Simulation summary

formula, space group, case, functional, remark, result, lab value
Ge₄SSe₂Te, Pm, "-3% uniaxial strain along [010], other dimensions held", DFT (LDA), doubtful: the gap is so narrow that the bands may be inverted, orientationally averaged effective hole mass (harmonic average) 0.368 m₀, -
zinc-blende NTc, -, -, AM05, doubtful: it includes the strain energy of another functional's geometry, energy relative to the NiAs-type phase 74.90 meV atom⁻¹, -
MnO₆SnTi₂, R3, -, DFT (r2SCAN), doubtful: it includes the strain energy of another functional's geometry, heat of formation -2.59 eV atom⁻¹, -
P₂RuTa, Pmm2, -, DFT-PBEsol, -, atomic volume 14.2 Å³ per atom, -
Al₃CoIr₂, C2/m, +1.2% uniaxial strain along [010], DFT-PBEsol, doubtful, N(E) within ~0.4 eV of EF 0.339 states/eV per atom; spin polarisation of the electronic states near the Fermi level 8.64 %, -
CrN, P6₃/mmc, -, DFT (r2SCAN), doubtful: it includes the strain energy of another functional's geometry, heat of formation -0.49 eV atom⁻¹, "CrN (cubic, Fm-3m): formation enthalpy = -124 kJ/mol"
Co₃GeNiSi₃, Pm, -, MACE-MPA-0 (machine-learned potential), -, heat of formation -0.46 eV atom⁻¹, -
HAlO2, Pa-3, -, HSE06@PBE, -, calculated minimum direct band gap 7.409 eV, -
TaZrCN, R3m, -, DFT-PBEsol, -, heat of formation -1.24 eV atom⁻¹, -
AgAu₄CuSn₆, P3m1, -, PBE+D3(BJ), -, N(E) within ~0.4 eV of EF 0.338 states/eV per atom, -
bcc Fe, -, -, PET-OMat-S (machine-learned potential), -, arithmetic mean of the Voigt and Reuss shear moduli 81.40 GPa; isotropic Young's modulus in the Voigt–Reuss–Hill (VRH) scheme 199.9 GPa; C11 203.6 GPa; C12 81.94 GPa; C44 98.91 GPa; Poisson's ratio (Voigt–Reuss–Hill average) 0.228, "shear modulus = 81 GPa (industrial pure iron), Young's modulus = 207 GPa (ingot iron), C11 = 237 GPa (α, bcc, single crystal, 298 K), C12 = 135.4 GPa (single crystal, 300 K), C44 = 117 GPa (bcc), Poisson's ratio = 0.3 (298 K)"
MoS₂Se₂Ta, P6̄m2, -, PET-OMat-S (machine-learned potential), doubtful: it includes the strain energy of another functional's geometry, heat of formation -0.85 eV atom⁻¹, -
Br₂P₂PtZr, Pm, -, SevenNet-l3i5+D3(BJ) (machine-learned potential), doubtful: it relaxed to a cell whose proportions differ from the given one's by over 8%, B0 24 GPa, -
As₂Te₃, -, ultrathin sheet, DFT-PBE, -, electron affinity 3.98 eV, -
Cl₆Cs₂NaY, I4/mmm, -, HSEsol, -, calculated band gap 6.45 eV, -
Hg₃In₂S₆, P3m1, +2% uniaxial strain along [11-20], rev-vdW-DF2, -, atomic volume 25.4 Å³ per atom, -